According to GW (G₀W₀@PBE), CaI2 (Pnnm) (+1.6% uniaxial strain along [010]) has a theoretical E_g^dir of 5.474 eV.
According to PBEsol, hexagonal ordered W0.5Mo0.5N (P63/mmc, No. 194) (uniaxial strain ε = +3% along [1-100]) has a lattice parameter along the a axis of 2.887 Å, a cell length c of 11.34 Å, a density ρ of 12.73 g/cm^3, a mean nearest-neighbor separation of 2.158 Å, a smallest first-neighbour distance of tungsten of 2.197 Å and a longest W–X distance (X = first-shell neighbor) of 2.204 Å.
According to PBE, rhombohedral Au3Be3CdMn (R3, No. 146) has a DOS near E_F (about ±0.4 eV) of 0.342 states/eV per atom and a maximum site-projected spin moment of 3.572 μB.
According to CHGNet 0.3.0 (machine-learned potential), orthorhombic O3VY (Imma, No. 74) (uniaxial strain ε = +2% along [010]) has an atomic volume of 12.0 Å3/atom. In the lab, unstrained O3VY (Pnma) shows a volume of 11.14 Å³/atom (diffraction).